Simulation summary

| crystal | symmetry | case | functional | volume [Å³ per atom] | measured |
|---|---|---|---|---|---|
| cuprite red copper oxide | - | under an applied pressure of 6 GPa | PBE+U | 13 | Cu2O (Pn-3m) at ambient pressure: volume = 12.96 Å³/atom (diffraction) |
| GeSi2 | Cm | +1.6% uniaxial strain along [010] | Tersoff (force field) | 23 | - |
| Ti5C2N3 | R-3m | - | MACE-MPA-0 (machine-learned potential) | 10 | - |
| germanium-III | - | - | Tersoff (force field) | 22 | volume = 20.45 Å³/atom (diffraction) |
| MoWS3Se | P3m1 | - | rev-vdW-DF2 | 19 | - |
| spinel cadmium aluminum selenide | - | - | PBE | 24 | CdAl2Se4 (I-4): volume = 25.20 Å³/atom (diffraction) |
| PbHgS2 | R3m | - | LDA | 29 | - |
| Ni3Pd | Fm-3m | under an applied pressure of 6 GPa | PBE | 12 | - |